{"formula": "CuV2O6", "sg": "P21/c", "xc": "r²SCAN+U", "calculated band gap [eV]": 1.1}
{"formula": "vacancy-ordered double perovskite Cs2WCl6", "xc": "PBE", "volume [Å³ per atom]": 33, "lab value": "volume 29.87 Å³/atom (293 K, diffraction)"}